At the PET-OMat-S (machine-learned potential) level, AgGaO2 (Pna21) shows a V/N of 14.2 Å³ per atom. Experimentally, it has a volume of 13.59 Å³/atom (293 K, diffraction). At the r2SCAN+D3(BJ) level, C10H16N2O3S4 (No. 15) shows a V/N of 10.2 Å³ per atom. As measured, it has a volume of 11.05 Å³/atom (300 K, diffraction).